| Formula | Case | Method | Remark | Result | experimental value |
|---|---|---|---|---|---|
| Cs2AgBiBr6 double perovskite | based on the r²SCAN-rVV10 crystal structure | G0W0 and the Bethe-Salpeter equation, for the lowest exciton, which may be dark or indirect | estimated for the indirect exciton, with the direct one at 3.43 eV | computed optical gap 2.24 eV | optical gap = 1.87 eV (an indirect gap, at room temperature, from the optical absorption onset) |
| defect stannite HgIn2Te4 | - | revPBE | - | electronic permittivity 10.8 | electronic permittivity = 8.53 (defect stannite, single crystal, along c, 300 K, infrared reflectivity) |